Simulation summary

[PET-MAD-S 1.6 (machine-learned potential)] TaTeS3 (Ama2): ω_max(Γ) of the simulation cell = 390.9 1/cm
[DFT (LDA)] Ti₂AgAu (P2/m), (4+4) SL (remark: doubtful: it includes the strain energy of another functional's geometry): heat of formation = -0.15 eV per atom
[DFT-PBEsol] EuZnSi (P6₃/mmc): atomic volume = 20.7 A^3/atom; vs observed: volume 23.02 Å³/atom (diffraction)
[DFT-r2SCAN] In₂AlPBi₂ (I4̄m2): calculated electronic band gap = 0.00 eV
[PET-OMat-S (machine-learned potential)] HfVNi₂Ge₂ (Pmm2), (1+1) SL: G_VRH = 74.18 GPa, E_VRH = 191.0 GPa, Voigt-Reuss-Hill Poisson ratio ν_VRH = 0.287, longitudinal wave velocity of the polycrystalline aggregate = 5.117 km/s, shear sound speed (polycrystalline) = 2.796 km/s, Debye temperature from elastic constants = 382.0 K
[MACE-MPA-0 (machine-learned potential)] CuNiZn₂Ge (P2/c), (2+2) SL: heat of formation = -0.12 eV per atom
[DFT-r2SCAN] Zr₆PtPd (Pm3̄): heat of formation = -0.46 eV per atom
[DFT-PBEsol] Mg₂TaPd₃ (P4/mmm): DOS within ~0.4 eV of EF = 0.446 states/eV per atom